Crystal	Symmetry	Case	Functional	Remark	Result	measured
MgZn3S2Se2	R3m	neutral Mg-on-Zn antisite (next to 4 S), 32-atom cell	v2-sregTM	-	theoretical widest band gap in the vicinity of the Fermi level 1.926 eV; theoretical HOMO-LUMO gap 1.926 eV	-
Fr2NaInBr6	Fm-3m	neutral In interstitial, 30-atom cell	PBEsol	doubtful	theoretical widest band gap in the vicinity of the Fermi level 0.673 eV	-
Zn$_{5}$CdS$_{5}$Se	Cm, No. 8	neutral selenium-on-sulfur antisite (site 1 of 5), supercell of 36 atoms	MGGAC	-	theoretical widest band gap in the vicinity of the Fermi level 2.551 eV; theoretical HOMO-LUMO gap 2.551 eV	-
UNa$_{2}$Te$_{2}$O$_{10}$	C2/m, No. 12	neutral oxygen vacancy (site 4 of 5), supercell of 30 atoms	HSEsol	-	theoretical widest band gap in the vicinity of the Fermi level 2.986 eV; theoretical HOMO-LUMO gap 2.986 eV	-
1T-SnSe$_{2}$	-	zinc substituting for tin, sublattice concentration 1/9	LDA	-	theoretical widest band gap in the vicinity of the Fermi level 0.267 eV; theoretical HOMO-LUMO gap 0.000 eV	undoped SnSe2 (P-3m1): band gap = 1.2 eV (300 K, optical absorption)
BiLi$_{6}$KO$_{6}$	R-3m, No. 166	-	HSE12s	doubtful	theoretical widest band gap in the vicinity of the Fermi level 3.353 eV	-
WMo3Se3Te5	P1	Br substituting for Te (site 2 of 5), 1 in 10	RS-DDH	-	theoretical widest band gap in the vicinity of the Fermi level 0.432 eV; theoretical HOMO-LUMO gap 0.000 eV; total magnetic moment per cell 1 μB; largest single-site spin moment (m$_{max}$) 0.311 μB	-
SnCa$_{2}$O$_{4}$	Imma, No. 74	vanadium substituting for tin, sublattice concentration 1/4	TPSSh	-	theoretical widest band gap in the vicinity of the Fermi level 2.587 eV; theoretical HOMO-LUMO gap 2.587 eV; total magnetic moment per cell 1 μB; largest single-site spin moment (m$_{max}$) 0.976 μB	undoped SnCa2O4 (Pbam): band gap = 5.05 eV
NbGaO$_{4}$	P2/c, No. 13	-	GW (G0W0@r2SCAN)	-	theoretical widest band gap in the vicinity of the Fermi level 4.819 eV; theoretical HOMO-LUMO gap 4.819 eV	-
Mg$_{2}$SeI$_{2}$	-	tellurium substituting for selenium in a sheet, sublattice concentration 1/7	HSE06	-	theoretical widest band gap in the vicinity of the Fermi level 3.425 eV; theoretical HOMO-LUMO gap 3.425 eV	-
La$_{2}$O$_{3}$	C2/m, No. 12	nitrogen substituting for oxygen (6-fold site), (11-20)-oriented, in-plane biaxial strain of -1%, 1 of 18 sites doped	HSE06@PBE	-	theoretical widest band gap in the vicinity of the Fermi level 2.283 eV; largest single-site spin moment (m$_{max}$) 0.271 μB	undoped La2O3 (P-3m1): band gap = 5.4 eV
Al$_{2}$Ga$_{3}$InP$_{6}$	C222, No. 21	boron substituting for aluminum, sublattice concentration 1/4	PBEsol	-	theoretical widest band gap in the vicinity of the Fermi level 1.140 eV; theoretical HOMO-LUMO gap 1.140 eV	-